First-principles data

Calculations on In4GaP4Sb (Imm2) with r2SCAN yield a cell volume per atom of 26 A^3/atom. With PBEsol, we obtain for Ga5P4Sb (Cm) a cell volume per atom of 22 A^3/atom. Experiment gives PdTe2 (P-3m1) a volume of 23.90 Å³/atom (113 K, diffraction). With PBEsol, we obtain for PdTe2 (Pnnm) a cell volume per atom of 25 A^3/atom. Measurements on PbO2 (P42/mnm) at ambient pressure find a volume of 13.87 Å³/atom (diffraction). With r2SCAN, we obtain for PbO2 (Pnnm) (pressurized to 3 GPa) a cell volume per atom of 14 A^3/atom. With r2SCAN, we obtain for YRh2Zn3 (P6/mmm) a cell volume per atom of 16 A^3/atom. Calculations on Al6PAs3Sb2 (P3m1) with r2SCAN yield a cell volume per atom of 25 A^3/atom. Calculations on NaPtPS4 (I4/mcm) with r2SCAN+D3(BJ)-ATM yield a cell volume per atom of 23 A^3/atom. Experiment gives TiNi2Ga (Fm-3m) a volume of 12.71 Å³/atom (diffraction). With r2SCAN, we obtain for Heusler TiNi2Ga a cell volume per atom of 12 A^3/atom. Calculations on CrMoCo8 (P4/m) with BEEF-vdW (remark: doubtful) yield a cell volume per atom of 11 A^3/atom. Calculations on NbMoCN (R3m) with LDA yield a cell volume per atom of 10 A^3/atom. Calculations on SrYSn4 (I-4m2) with HSE06 yield a cell volume per atom of 31 A^3/atom. Calculations on Zn5S3SeTe (R3m) (+1.5% biaxial strain parallel to (10-10)) with HSE12s yield a cell volume per atom of 23 A^3/atom.